Crystal & Symmetry & Case & Theory & Result & lab value \\
\hline
ScGaAl$_2$O$_6$ & R3, No. 146 & neutral vacancy on the Ga sublattice, supercell of 40 atoms & rSCAN & calculated widest gap near the Fermi level 4.893 eV; calculated gap between filled and empty levels 0.000 eV & - \\
monoclinic ZrO2 & P21/c & P substituting for O (3-fold site), 1 in 16 & DFT (PBE) & calculated widest gap near the Fermi level 1.353 eV; calculated gap between filled and empty levels 0.684 eV & undoped ZrO2 (P21/c): band gap = 5.3 eV \\
ordered In$_{0.25}$Ga$_{0.25}$Al$_{0.5}$P & P$\bar{4}$m2 & bismuth replacing phosphorus (next to 2 Al and 2 Ga), x_Bi = 12.5% & PBE0@PBE & calculated widest gap near the Fermi level 2.241 eV; calculated gap between filled and empty levels 2.241 eV & - \\
Mg$_6$SnZnO$_8$ & C2/m, No. 12 & - & HSE03 & calculated widest gap near the Fermi level 2.604 eV; calculated gap between filled and empty levels 2.604 eV & - \\
4H-germanium & P6$_3$/mmc, No. 194 & - & PBE0 & calculated widest gap near the Fermi level 1.234 eV; calculated gap between filled and empty levels 1.234 eV & - \\
strontium gallium tantalate & I4/m, No. 87 & - & DFT (r2SCAN) & calculated widest gap near the Fermi level 4.516 eV; calculated gap between filled and empty levels 4.516 eV & - \\
Sn2SSe3 & P3m1 & - & HSE06@PBE & calculated widest gap near the Fermi level 1.218 eV; calculated gap between filled and empty levels 1.218 eV & - \\
SnGe3S4 & Pm & neutral S vacancy (site 2 of 4), 32-atom cell & rev-vdW-DF2 & calculated widest gap near the Fermi level 0.350 eV; calculated gap between filled and empty levels 0.350 eV & Ge0.75Sn0.25S (Pnma): band gap = 1.4 eV (nanostructure, diffuse reflectance) \\
rutile magnesium fluoride & P4$_2$/mnm, No. 136 & neutral F self-interstitial, -2.4% biaxial strain in the (001) plane, 24-atom supercell & HSE06@PBE & calculated widest gap near the Fermi level 5.845 eV; calculated gap between filled and empty levels 3.697 eV; net spin moment of the cell 1 μB; largest spin moment on one atom 0.353 μB & undoped MgF2 (P42/mnm): optical gap = 11.8 eV (single crystal) \\
cubic perovskite CsHgF$_3$ & - & - & RPBE & calculated widest gap near the Fermi level 0.762 eV; calculated gap between filled and empty levels 0.762 eV & - \\
Tl3Al3P3SbAs2 & P31m & - & HSEsol & calculated widest gap near the Fermi level 0.696 eV; calculated gap between filled and empty levels 0.696 eV & - \\
Si2N2O & Cmc21 & As substituting for O, 1 in 6 & DFT (PBE) & calculated widest gap near the Fermi level 2.833 eV; calculated gap between filled and empty levels 0.965 eV & - \\
SnSi$_3$C$_4$ & P3m1, No. 156 & Ga substitutional on Sn, 1 in every 4, with -1.5% equibiaxial strain parallel to (0001) in the ordered crystal's frame & r2SCAN+D3(BJ)-ATM+SOC & calculated widest gap near the Fermi level 1.331 eV; calculated gap between filled and empty levels 0.000 eV & - \\
rutile-type silicon dioxide & - & N substitutional on O, 1-in-16 replacement & PBE+D3 & calculated widest gap near the Fermi level 4.278 eV; calculated gap between filled and empty levels 0.775 eV & undoped SiO2 (P42/mnm): optical gap = 8.75 eV (single crystal, 290 K, optical absorption threshold) \\
GaAlSb$_2$ & P3m1, No. 156 & - & DFT (PBEsol) & calculated widest gap near the Fermi level 0.279 eV; calculated gap between filled and empty levels 0.279 eV & - \\
SiGe & Imm2 & - & HSE03 & calculated widest gap near the Fermi level 0.397 eV; calculated gap between filled and empty levels 0.397 eV & Si0.5Ge0.5 (alloy, amorphous): optical gap = 1.45 eV (film, hydrogenated a-Si,Ge:H, about 50 at.% Ge, glow discharge, Tauc plot) \\
SnSiO$_4$ & Cmmm, No. 65 & - & PBE+D3(BJ) & calculated widest gap near the Fermi level 1.824 eV; calculated gap between filled and empty levels 1.824 eV & - \\
In$_3$GaO$_6$ & R3, No. 146 & Sn substitutional on In (site 1 of 3), 1-in-12 replacement & DFT (PBE) & calculated widest gap near the Fermi level 1.222 eV; calculated gap between filled and empty levels 0.000 eV & - \\
Mg$_3$Zn$_2$O$_5$ & R$\bar{3}$m, No. 166 & neutral vacancy on the Mg sublattice (site 2 of 2), supercell of 40 atoms & HSE03 & calculated widest gap near the Fermi level 3.712 eV; calculated gap between filled and empty levels 0.000 eV; net spin moment of the cell 2 μB; largest spin moment on one atom 0.309 μB & - \\
sodium hydroxide & Pbcm, No. 57 & Cd substitutional on Na, 1-in-8 replacement & DFT (PBEsol) & calculated widest gap near the Fermi level 2.154 eV; calculated gap between filled and empty levels 0.000 eV & - \\
Ba$_2$BiTaO$_6$ & Pm, No. 6 & - & DFT (PBE) & calculated widest gap near the Fermi level 2.186 eV; calculated gap between filled and empty levels 2.186 eV & Ba2BiTaO6 (R-3): band gap = 3.2 eV (film, 40 nm, optical absorption) \\
wurtzite H$_4$NF & - & Si substitutional on N, 1-in-6 replacement & PBEsol0 & calculated widest gap near the Fermi level 5.556 eV; calculated gap between filled and empty levels 0.000 eV; net spin moment of the cell 1 μB; largest spin moment on one atom 0.106 μB & - \\
Na$_6$ZnSe$_4$ & P6$_3$mc, No. 186 & - & r2SCAN+D3(BJ) & calculated widest gap near the Fermi level 2.282 eV; calculated gap between filled and empty levels 2.282 eV & band gap = 3.0 eV (powder, diffuse reflectance) \\
AlBNP & P3m1, No. 156 & Sn substitutional on Al, 1-in-9 replacement & DFT (LDA) & calculated widest gap near the Fermi level 0.587 eV; calculated gap between filled and empty levels 0.000 eV & - \\
orthorhombic iron(II) disulfide & - & neutral vacancy on the Fe sublattice, supercell of 24 atoms & DFT (PBE) & calculated widest gap near the Fermi level 0.229 eV; calculated gap between filled and empty levels 0.000 eV & - \\
SnPtSe$_4$ & - & neutral vacancy on the Se sublattice (next to 1 Pt and 2 Sn) in a sheet, -2% in-plane biaxial strain, 36-atom supercell & DFT (PBEsol) & calculated widest gap near the Fermi level 0.557 eV; calculated gap between filled and empty levels 0.557 eV & - \\
MgZnO2 & P3m1 & neutral Zn vacancy (site 1 of 2), 32-atom cell & revPBE+D3(BJ) & calculated widest gap near the Fermi level 1.859 eV; calculated gap between filled and empty levels 0.000 eV & MgZnO2 (alloy, P63mc): band gap = 4.5 eV (film) \\
GaAl$_3$B$_2$P$_6$ & Cm, No. 8 & Ge substitutional on Al (site 2 of 3), 1-in-9 replacement & DFT (LDA) & calculated widest gap near the Fermi level 0.659 eV; calculated gap between filled and empty levels 0.000 eV & - \\
cubic antiperovskite Na$_3$OCl & - & neutral vacancy on the Cl sublattice, supercell of 40 atoms & DFT (r2SCAN) & calculated widest gap near the Fermi level 1.580 eV; calculated gap between filled and empty levels 0.113 eV & - \\
YScGaN$_3$ & P3m1, No. 156 & - & DFT (PBE) & calculated widest gap near the Fermi level 0.806 eV; calculated gap between filled and empty levels 0.806 eV & - \\
beta-Ge3N4 & P63/m & Si substituting for Ge, 1 in 12 & HSE06@PBE & calculated widest gap near the Fermi level 3.527 eV; calculated gap between filled and empty levels 3.527 eV & - \\
titanium orthosilicate & Cmmm, No. 65 & - & DFT (LDA) & calculated widest gap near the Fermi level 1.010 eV; calculated gap between filled and empty levels 1.010 eV & - \\